{"compound": "SnSi2 (tin silicide)", "space_group": "P-3m1", "system": "arsenic substitutional on silicon (As_Si) (next to 1 Si and 3 Sn), substituted fraction x = 1/16", "method": "revPBE", "remark": "doubtful", "substitution energy [eV]": -0.04}
{"compound": "ordered In0.5Ga0.5Se0.5Te0.5", "space_group": "P3m1", "method": "PBE+D3(BJ)", "remark": "without LO-TO splitting", "top optical phonon [cm⁻¹]": 250}
{"compound": "BiSb3SeTe5", "space_group": "Cm", "system": "neutral tellurium vacancy defect (Vac_Te) (site 3 of 5), cell size N_atoms = 30", "method": "PBEsol0", "calculated widest gap near the Fermi level [eV]": 0.929, "calculated gap between filled and empty levels [eV]": 0.929}
{"compound": "ordered In1.5Ga0.5O3", "space_group": "R3", "method": "MACE-MPA-0+D3(BJ) (machine-learned potential)", "energy of mixing from Ga2O3 and In2O3 in the R-3c structure [meV/atom]": 19.73}
{"compound": "Si", "measured": "shear modulus = 67 GPa (polycrystal, 298 K), Young's modulus = 161 GPa (polycrystal, approximate value), C11 = 165.7 GPa (single crystal, 293 K, ultrasonic), C12 = 64 GPa (single crystal, 300 K), C44 = 79.2 GPa (cubic, single crystal, 298 K), Poisson's ratio = 0.28 (298 K)", "method": "GGA-PBE", "shear modulus (Hill average) [GPa]": 62.69, "Young's modulus (Hill average) [GPa]": 152.3, "elastic constant C11 [GPa]": 153.2, "elastic constant C12 [GPa]": 56.78, "elastic constant C44 [GPa]": 74.76, "Poisson's ratio (Hill average)": 0.214}
{"compound": "BN", "space_group": "P-6m2", "measured": "optical gap = 6.04 eV (deep-UV cryogenic micro-photoluminescence of the exciton)", "method": "PBE0@PBE", "calculated band gap [eV]": 6.42}
{"compound": "Cu2GeSe3", "space_group": "Cc", "method": "r²SCAN", "shortest distance between two atoms [Å]": 2.374}
{"compound": "ScSbSTe2", "space_group": "R3m", "system": "sheet, 3 layers", "method": "optB88-vdW", "cleavage energy [J/m²]": 0.74}
{"compound": "HfTiGeSiO8", "space_group": "Pm", "method": "MACE-MPA-0 (machine-learned potential)", "volume [Å³ per atom]": 10.2}
{"compound": "(001)-oriented ullmannite-type PdSbTe surface", "system": "10.0 Å thick film", "method": "optB86b-vdW", "density of states within about 0.2 eV of the Fermi level [states/eV per atom]": 0.429}
{"compound": "ordered NaMnAs0.5Sb0.5", "space_group": "P4mm", "method": "PBEsol+U", "largest spin moment on one atom [μB]": 4.239}
{"compound": "MgZn2Cd3O6 (magnesium zinc cadmium oxide)", "space_group": "P3m1", "method": "HSE06@PBE", "calculated band gap [eV]": 1.62}
{"compound": "SrHg intermetallic", "space_group": "Pm-3m", "system": "(110) surface, 5.7 Å thick film", "method": "RPBE", "work function [eV]": 0.91}
{"compound": "CaLi2 intermetallic", "space_group": "I4_1/amd", "method": "GGA-PBEsol", "density of states within about 0.4 eV of the Fermi level [states/eV per atom]": 0.745}
{"compound": "MoPtNi intermetallic", "space_group": "Imm2", "method": "PET-OMat-S (machine-learned potential)", "shear modulus (Hill average) [GPa]": 103.4, "Young's modulus (Hill average) [GPa]": 271.9}
{"compound": "ordered In0.5Al0.5As", "space_group": "R3m", "system": "tin substitutional on arsenic (Sn_As) (next to 1 Al and 3 In), 12.5% Sn substitution", "method": "r²SCAN", "lattice constant a [Å]": 4.166, "lattice constant c [Å]": 21.01, "mean distance from the doped site to its 4 nearest neighbours [Å]": 2.674, "change in volume per atom [%]": 2.975}
{"compound": "ordered MgSn0.5Ge0.5O3", "space_group": "R3", "system": "bismuth substitutional on germanium (Bi_Ge), substituted fraction x = 1/4", "method": "GGA-PBEsol", "net spin moment of the cell [μB]": 0.938, "largest spin moment on one atom [μB]": 0.167}
{"compound": "Mg2Pt3O8 (magnesium platinum oxide)", "space_group": "R-3m", "system": "(0001) surface, 9.7 Å thick film", "method": "HSE06@PBE", "electron affinity [eV]": 4.80}
{"compound": "TiGeCSi", "space_group": "P3m1", "method": "MACE-MPA-0 (machine-learned potential)", "remark": "doubtful: it relaxed to a cell whose proportions differ from the given one's by over 8%", "shear modulus (Hill average) [GPa]": 29.38, "Young's modulus (Hill average) [GPa]": 80.67, "elastic constant C11 [GPa]": 158.2, "elastic constant C12 [GPa]": 102.0, "elastic constant C13 [GPa]": 80.20, "elastic constant C33 [GPa]": 126.3}
{"compound": "Ni", "space_group": "Fm-3m", "measured": "saturation moment per atom = 0.6 μB (bulk value)", "method": "revPBE", "net moment [μB per atom]": 0.61}
{"compound": "TaW2 intermetallic", "space_group": "P-3m1", "system": "(10-10) surface, 7.9 Å thick film", "method": "r²SCAN", "remark": "doubtful: it includes the strain energy of another functional's geometry", "surface energy [J/m²]": 3.62}
{"compound": "fcc Hf", "method": "LDA", "density of states within about 0.4 eV of the Fermi level [states/eV per atom]": 1.401}
{"compound": "MgSiN2", "space_group": "R-3m", "system": "(11-20) surface, 7.1 Å film", "method": "LDA", "ionization potential [eV]": 4.43}
{"compound": "In2AlN3", "space_group": "P3m1", "system": "neutral F interstitial, 36-atom cell", "method": "PBE+D3", "remark": "doubtful", "net spin moment of the cell [μB]": 0.000, "largest spin moment on one atom [μB]": 0.000}
{"compound": "ordered Al0.25Ga0.75P", "space_group": "P-43m", "method": "GFN1-xTB (tight binding)", "volume [Å³ per atom]": 22.2}
{"compound": "ordered In0.4Ga0.4Al0.2Sb0.2As0.8", "space_group": "Cm", "method": "GGA-PBE", "energy of mixing from In2Ga2AlSb5 and In2Ga2AlAs5 in the Cm structure [meV/atom]": 9.971}
{"compound": "ordered LiCl0.75Br0.25", "space_group": "C2/m", "system": "neutral lithium vacancy defect (Vac_Li) (next to 1 Br and 5 Cl), +3% biaxial strain in the (001) plane (cubic {311}), 32-atom supercell", "method": "GGA-PBEsol", "remark": "doubtful: the moment doesn't fit the electron count, so bands are partly filled on this k-mesh", "calculated widest gap near the Fermi level [eV]": 5.460, "calculated gap between filled and empty levels [eV]": 0.000}
{"compound": "graphite (C)", "space_group": "P6_3/mmc", "system": "neutral fluorine interstitial (F_i), cell size N_atoms = 48", "method": "rev-vdW-DF2", "largest shift of a host atom [Å]": 0.235}
{"compound": "(001)-oriented rutile CrO2 surface", "system": "5.8 Å thick film", "method": "GGA-PBE", "mean distance to the nearest neighbour [Å]": 1.764, "distance between the film's outermost nuclei [Å]": 4.763, "shortest distance between two atoms [Å]": 1.725}
{"compound": "(11-20)-oriented delafossite PdCoO2 surface", "system": "4.2 Å thick film", "method": "LDA", "mean distance to the nearest neighbour [Å]": 1.841, "distance between the film's outermost nuclei [Å]": 2.712, "shortest distance between two atoms [Å]": 1.796}
{"compound": "ordered W0.5Mo0.5GeSi", "space_group": "C2/m", "method": "PET-MAD-S 1.6 (machine-learned potential)", "shear modulus (Hill average) [GPa]": 157.2, "Young's modulus (Hill average) [GPa]": 367.4}
{"compound": "NaBiO2", "space_group": "P21/m", "system": "(001) surface, 19.4 Å film", "method": "r²SCAN", "remark": "doubtful: the cells may differ in a second way, such as a distortion that only some of them made, so their differences needn't come from the stated change", "electron affinity [eV]": 2.04}